First-principles data

Mg3Ir2PdIn3 in P-62m, No. 189 was studied in r²SCAN, where its volume equals 18.0 Å³ per atom. Sc3RuGa2 in P4/mmm, No. 123 was studied in r²SCAN, where its volume equals 17.9 Å³ per atom. Within r²SCAN, TiCoRuZn in F-43m is found to have a volume of 13.1 Å³ per atom. Within r²SCAN+rVV10, AgAlGeSe4 in I-4, No. 82 is found to have a volume of 25.4 Å³ per atom. Within r²SCAN, Sc2Au6Zn in P4_2/mnm, No. 136 is found to have a volume of 17.6 Å³ per atom. Cu8Fe2O5(PO4)4 in C2/m, No. 12 was studied in r²SCAN+U, where its volume equals 11.9 Å³ per atom. Within r²SCAN, Fr2LiTlF6 in Fm-3m is found to have a volume of 17.7 Å³ per atom. Within r²SCAN, SrPt2Zn2 in I4/mmm, No. 139 is found to have a volume of 19.4 Å³ per atom. La6SbAs2S3 in C2/m, No. 12 was studied in r²SCAN+rVV10, where its volume equals 28.2 Å³ per atom. Within r²SCAN, ZnCrPuO6 in P-31c, No. 163 is found to have a volume of 11.3 Å³ per atom. Within r²SCAN, UOs3B2 in P6/mmm, No. 191 is found to have a volume of 13.2 Å³ per atom. As measured, it has a volume of 13.10 Å³/atom (diffraction). ScPd3Ga2 in P63/mmc was studied in r²SCAN, where its volume equals 15.9 Å³ per atom. Within r²SCAN, MgZn3Al12 in P4/mmm is found to have a volume of 16.1 Å³ per atom. NiNb4Se8 in P6_3/mmc, No. 194 was studied in r²SCAN, where its volume equals 20.4 Å³ per atom. Nb4GeB2As in P-6m2, No. 187 was studied in r²SCAN, where its volume equals 14.9 Å³ per atom. Ca3Cu7Ag2 in R-3m was studied in r²SCAN, where its volume equals 16.9 Å³ per atom. Within r²SCAN, Ti2AuAl2 in P4/mbm, No. 127 is found to have a volume of 16.6 Å³ per atom. Within r²SCAN, Li2Ta2Ir2GaAl in P-4m2, No. 115 is found to have a volume of 14.3 Å³ per atom. Ba4PtAu in P4/mmm, No. 123 was studied in r²SCAN, where its volume equals 39.4 Å³ per atom. Ba3ZrAs3 in Cmce, No. 64 was studied in r²SCAN+rVV10, where its volume equals 34.2 Å³ per atom. Within r²SCAN, BaCm2Si3O10 in P2_1/m, No. 11 is found to have a volume of 14.2 Å³ per atom. Ti8Ta2Nb in C2/m was studied in r²SCAN, where its volume equals 17.6 Å³ per atom. Pd7Cu4Ga in P-3m1, No. 164 was studied in r²SCAN, where its volume equals 13.7 Å³ per atom. Y6Mg5Sb in Cmmm was studied in r²SCAN, where its volume equals 27.1 Å³ per atom. Cs2Ca2US6 in C2/m, No. 12 was studied in r²SCAN+rVV10, where its volume equals 30.9 Å³ per atom. Within r²SCAN, Ca3Ga3Al in C2/m, No. 12 is found to have a volume of 24.2 Å³ per atom. Within r²SCAN+rVV10, In3SbSe2 in I4/mmm, No. 139 is found to have a volume of 25.7 Å³ per atom. Within r²SCAN+U, BaNpTcO6 in P312 is found to have a volume of 16.5 Å³ per atom. Cu2Cr2O7 (copper(I) dichromate) in Fdd2, No. 43 was studied in r²SCAN+U, where its volume equals 12.2 Å³ per atom. AuPI3 in P-1 was studied in r²SCAN+rVV10, where its volume equals 33.4 Å³ per atom. Within r²SCAN+rVV10, Zr6BI12 in R-3, No. 148 is found to have a volume of 32.6 Å³ per atom. Experiment gives it a volume of 32.05 Å³/atom (diffraction). Within r²SCAN, La2Ni2Zn in Immm is found to have a volume of 20.3 Å³ per atom.